DFT results

Crystal; Space group; System; Functional; Remark; Cell volume per atom [Å³/atom]; experimental value
Y2Mg3Ag5; Amm2; -; PET-MAD-S 1.6 (machine-learned potential); -; 22.1; -
Fe2Se3O9; P63/m; -; CHGNet 0.3.0 (machine-learned potential); not the ground state; 15.5; volume 14.04 Å³/atom (293 K, diffraction)
GaB3P4; #44; pressurized to 3 GPa; rev-vdW-DF2; -; 16.2; -
Pb4SnSe5; #139; (001) in-plane biaxial strain of -1%; PET-OMAD-S (machine-learned potential); -; 27.5; -